lead tin oxide (PbSn4O9) [#5] by WC → formation energy -1.49 eV per atom
strontium pyroantimonate (Sr2Sb2O7) [#12] by DFT-HSE06 → theoretical lowest direct bandgap 4.423 eV, orientationally averaged effective hole mass (harmonic average) 2.138 m0
Pd2AgSn6 [C2/m] by DFT-r2SCAN → formation energy -0.12 eV per atom
ZnHg4Se2Te3 [#119], under biaxial strain of +0.5% in the (001) plane by SOGGA → theoretical E_g 0.00 eV
full-Heusler MnCo2Si, under biaxial strain of -1% in the (111) plane by DFT-r2SCAN → mean atomic volume 10.7 Å^3/atom; vs experiment: unstrained MnCo2Si (Fm-3m): volume 11.09 Å³/atom (diffraction)
Sn3Ge5 [P-43m] by GFN1-xTB (tight binding) → mean atomic volume 27.1 Å^3/atom
B4AlP3As2 [#44] by DFT (LDA) → theoretical E_g 0.52 eV
thallium indium fluoride (TlInF6) [#148] by SevenNet-0 (machine-learned potential) → G_VRH 15.49 GPa, polycrystalline Young's modulus (Hill) 36.54 GPa, C11 33.57 GPa, C12 0.20 GPa, C13 18.83 GPa, C33 48.39 GPa
gold indium tin antimonide (Au4InSn2Sb) [#139] by DFT-PBEsol → mean atomic volume 22.5 Å^3/atom
C2H5N11O2 [#2], pressurized to 1.5 GPa by r2SCAN+D3(BJ)-ATM → mean atomic volume 9.5 Å^3/atom; vs experiment: C2H5N11O2 (P-1) at ambient pressure: volume 10.44 Å³/atom (153 K, diffraction)
TaNbCo4 intermetallic [#186], non-spin-polarized by WC (remark: doubtful: it includes the strain energy of another functional's geometry) → energy relative to the ferromagnetically initialized state 0.37 meV per Co atom
In2Zr2Se3S3 [#6], +3% equibiaxial strain in (001), other strain components zero by DFT (LDA) → density of states within about 0.2 eV of the Fermi energy 0.657 states/eV per atom
Cu7AgIn [Imm2] by DFT-r2SCAN → density of states within about 0.2 eV of the Fermi energy 0.286 states/eV per atom
Cu2HgTiSe2Te2 [#5] by MACE-MPA-0 (machine-learned potential) → bulk modulus B 43 GPa
C12H16CdN2O8 [#12], pressurized to 4.5 GPa by rVV10 → conduction-band effective mass 1.53 m0
BaSrCrNbO6 [#216], non-spin-polarized by DFT (LDA) (remark: doubtful: it includes the strain energy of another functional's geometry) → total energy with respect to the ferromagnetically initialized calculation 669.6 meV per Cr atom
C7H10N2O2 [#2], pressurized to 4 GPa by HSE06+D3(BJ) → theoretical E_g 5.62 eV
hafnium tungsten oxide (HfWO4) [#129], under biaxial strain of -1% in the (001) plane by DFT-r2SCAN → cell length a 3.513 angstrom, c-axis length 9.853 angstrom, ρ 11.65 g/cm³, mean nearest-neighbour distance 2.138 angstrom, shortest center-to-vertex distance in the O coordination polyhedron 2.125 angstrom, distance from oxygen to the furthest atom in its first coordination sphere 2.531 angstrom
Ba2RhPdSn4 [Amm2] by PBEsol+SOC (remark: doubtful: the k-mesh, or the interpolation on it, may be too coarse) → density of states within about 0.2 eV of the Fermi energy 0.463 states/eV per atom
Sr5N2Se2 [C2/m], +3% biaxial strain in the (001) plane by DFT-PBEsol → theoretical E_g 0.65 eV
AgZnGaS3 [Cm], +2% biaxial strain in the (001) plane, other dimensions held by DFT-r2SCAN (remark: doubtful) → orientationally averaged effective hole mass (harmonic average) 1.208 m0
Cr3SiP [Cmcm] by DFT-r2SCAN (remark: doubtful: it includes the strain energy of another functional's geometry) → formation energy 0.16 eV per atom
Ga6N2P3As [#156] by PET-OMAD-S (machine-learned potential) → mean atomic volume 17.4 Å^3/atom
Pd5CuAg4 intermetallic [#123] by SG4 → density of states within about 0.2 eV of the Fermi energy 0.547 states/eV per atom
Cd2Hg2Se3S [#6], using the Mg2Hg2Se3S cell parameters by DFT-r2SCAN → strong optical absorption onset E_onset at 10 μm⁻¹ 1.978 eV, optical reflectivity at a wavelength of 589 nm 25.48 %, index of refraction n for 589 nm light 2.918, k (589 nm) 0.559, index of refraction n for 193 nm light 1.935, k (193 nm) 1.617
NbW3S7Se [#156], pressurized to 2 GPa by GFN1-xTB (tight binding) → density of states within about 0.4 eV of the Fermi energy 0.302 states/eV per atom
Cd5S4Se [#87], uniaxially strained by -2% along [001] by DFT-r2SCAN → theoretical lowest direct bandgap 0.927 eV
Mg2Hg5S5Se2 [#8] by DFT-PBEsol → mean atomic volume 25.5 Å^3/atom
SiGeC2 [#156], pressurized to 8 GPa by r2SCAN0 → theoretical lowest direct bandgap 5.326 eV
FeCo3Pt [P21/m] by DFT-HSE06 (remark: doubtful: it includes the strain energy of another functional's geometry) → formation energy -0.24 eV per atom
Co2ClI5 [Amm2] by r2SCAN+rVV10 → ρ 5.277 g/cm³, mean nearest-neighbour distance 2.475 angstrom, cell length a 6.241 angstrom, unit cell dimension b 11.83 angstrom, c-axis length 6.717 angstrom, average distance from the Co site to its first coordination shell 2.282 angstrom
alpha-molybdenum tetrachloride, using the NbCl4 cell parameters by rev-vdW-DF2 → total magnetic moment per atom 0.18 μB per atom